- trigonal ordered AlAs0.5Sb0.5 in P3m1: DFT-PBEsol (remark: without LO-TO splitting) maximum zone-center phonon frequency (no LO-TO splitting) 354 1/cm
- rhombohedral Ga2In2N3Sb in R3m: PET-OMat-S (machine-learned potential) (remark: without LO-TO splitting) maximum zone-center phonon frequency (no LO-TO splitting) 593 1/cm
- Fe2Ni2Ga in R-3m, on the lattice of Fe2Ni2Al: DFT-PBEsol (remark: without LO-TO splitting) maximum zone-center phonon frequency (no LO-TO splitting) 265 1/cm
- Tl3AsSe3 in R3m, at 0.5 GPa: PET-MAD-S 1.6 (machine-learned potential) (remark: without LO-TO splitting) maximum zone-center phonon frequency (no LO-TO splitting) 237 1/cm
- rhombohedral AlAsSZn in R3m: PBEsol+D3(BJ) (remark: without LO-TO splitting) maximum zone-center phonon frequency (no LO-TO splitting) 422 1/cm
- tetragonal Au2BiCu2Sn in I4mm: hybrid DFT (HSE06) (remark: without LO-TO splitting) maximum zone-center phonon frequency (no LO-TO splitting) 175 1/cm
- orthorhombic MnPd5 in Cmmm: DFT (r2SCAN) (remark: without LO-TO splitting) maximum zone-center phonon frequency (no LO-TO splitting) 214 1/cm
- MgLu3C in Pm-3m: PET-OMAD-S (machine-learned potential) (remark: without LO-TO splitting) maximum zone-center phonon frequency (no LO-TO splitting) 367 1/cm
- trigonal GeIO6Sc in P312, same cell size and shape as ScPbIO6: DFT-PBEsol (remark: without LO-TO splitting) maximum zone-center phonon frequency (no LO-TO splitting) 614 1/cm
- tetragonal CFeY2Zn in P4/mmm: DFT (r2SCAN) (remark: without LO-TO splitting) maximum zone-center phonon frequency (no LO-TO splitting) 718 1/cm
- orthorhombic AlLaZn in Imm2, (001) in-plane biaxial strain of +1%: DFT (r2SCAN) (remark: without LO-TO splitting) maximum zone-center phonon frequency (no LO-TO splitting) 259 1/cm
- hexagonal AuCaP in P63/mmc: DFT-PBEsol (remark: without LO-TO splitting) maximum zone-center phonon frequency (no LO-TO splitting) 256 1/cm
- Ba2In6BiSb in Amm2: DFT (r2SCAN) (remark: without LO-TO splitting) maximum zone-center phonon frequency (no LO-TO splitting) 147 1/cm
- cubic ordered Sr0.5Ca0.5Cd in Fm-3m, same cell size and shape as SrCaAg2: DFT (LDA) (remark: without LO-TO splitting) maximum zone-center phonon frequency (no LO-TO splitting) 183 1/cm
- hexagonal CuLaTe in P-6m2: hybrid DFT (HSE06) (remark: without LO-TO splitting) maximum zone-center phonon frequency (no LO-TO splitting) 197 1/cm
- tetragonal AsPt5Si in P4/mmm: hybrid DFT (HSE06) (remark: without LO-TO splitting) maximum zone-center phonon frequency (no LO-TO splitting) 252 1/cm
- cubic Nb3W5 in Im-3m: DFT-PBEsol (remark: without LO-TO splitting) maximum zone-center phonon frequency (no LO-TO splitting) 265 1/cm
- orthorhombic Ga2MgN4Sn in Pmm2: DFT-PBEsol (remark: without LO-TO splitting) maximum zone-center phonon frequency (no LO-TO splitting) 677 1/cm
- D019 GaTi3 in P63/mmc: DFT (r2SCAN) (remark: without LO-TO splitting) maximum zone-center phonon frequency (no LO-TO splitting) 297 1/cm
- Rh3NiAl4 in P4/mmm: hybrid DFT (HSE06) (remark: without LO-TO splitting) maximum zone-center phonon frequency (no LO-TO splitting) 431 1/cm
- tetragonal ordered Cd1.5Zn0.5Au in P4/mmm: DFT-PBEsol (remark: without LO-TO splitting) maximum zone-center phonon frequency (no LO-TO splitting) 151 1/cm
- tetragonal ordered CdSe0.2Te0.8 in I-4m2: Stillinger-Weber (force field) (remark: without LO-TO splitting) maximum zone-center phonon frequency (no LO-TO splitting) 237 1/cm
- SiGe in P63mc: Tersoff (force field) (remark: without LO-TO splitting) maximum zone-center phonon frequency (no LO-TO splitting) 447 1/cm; vs observed: Si0.5Ge0.5 (diamond-type random alloy, Fd-3m): highest zone-centre phonon = 490 cm⁻¹ (film, 300 K, Raman scattering)
- Pt3Cu2 in P-3m1: SevenNet-l3i5 (machine-learned potential) (remark: without LO-TO splitting) maximum zone-center phonon frequency (no LO-TO splitting) 220 1/cm